Calculated properties

Y2ZnSi (P4/mmm), on the lattice of La2ZnSi | LDA (remark: doubtful) | DOS within ~0.2 eV of E_F 0.582 states/eV per atom
cubic KCdF3 | PBEsol+D3(BJ) | electron effective mass m* 0.45 m_0
Ni10HgAu intermetallic (C2/m), +6.75% shear, axes [010] and [100] | r²SCAN | calculated electronic band gap 0.00 eV
Zn2HgSe2Te (Cm) | optPBE-vdW | cell volume per atom 28.1 Å3/atom
CBrAs (R3m) | r2SCAN+rVV10 | calculated minimum direct band gap 3.096 eV
strontium yttrium sodium selenide SrYNaSe3 (Cmcm) | HSE06 | calculated minimum direct band gap 2.628 eV
Al4GaAs5 (I-4) | HSE06 | calculated electronic band gap 2.11 eV
YAsO4 (P21/c) | vdW-DF-cx | electron effective mass m* 0.46 m_0
In3GaTe4, sheet | HSE06@PBE | VBM depth below vacuum 5.72 eV
CuAlOSe (P4/nmm), at a pressure of 0.5 GPa | rev-vdW-DF2 | cell volume per atom 13.7 Å3/atom
ordered Cd0.4Zn0.6Se (I-4m2), +3.6% biaxial (001) strain at constant perpendicular cell length | Stillinger-Weber (force field) | E_strain 27.75 meV/atom | direction-averaged in-plane stress σ_ip (positive for tension) 4.724 GPa
titanium indium germanide Ti2InGe (P4/mmm) | r²SCAN | cell volume per atom 17.3 Å3/atom
C10H5F5Fe (P21/m), at a pressure of 2 GPa | r2SCAN+D3(BJ) | cell volume per atom 9.4 Å3/atom; vs expt.: C10H5F5Fe (P21/m) at ambient pressure: volume = 10.81 Å³/atom (100 K, diffraction)
NbF4 (I4/mmm), +1% biaxial strain in the (001) plane | HSE06+D3(BJ) | calculated electronic band gap 0.00 eV
KAuTeSe2 (C2/c) | PBEsol | E_form -0.41 eV atom⁻¹
FeNi4Zn3 intermetallic (P4/mmm), +2% biaxial (001) strain at constant perpendicular cell length | BEEF-vdW | DOS within ~0.2 eV of E_F 0.591 states/eV per atom | spin polarization near E_F -43.45 % | max. atomic spin moment m_s 2.859 μB | E_strain 7.831 meV/atom | direction-averaged in-plane stress σ_ip (positive for tension) 5.251 GPa